## TiVSi4 (#11)
PET-MAD-S 1.6 (machine-learned potential) results
cell volume per atom: 13.4 Å3/atom

## Sc3B5N8 (#44)
PBE+D3(BJ) results
cell volume per atom: 9.5 Å3/atom

## rock-salt KCl (Fm-3m)
PBE results
cell volume per atom: 32.5 Å3/atom
experimental value: volume = 31.08 Å³/atom (298 K, diffraction)

## SrPbTi2O6 (P4/mmm), -2% biaxial strain in the (001) plane
r2SCAN results
cell volume per atom: 11.8 Å3/atom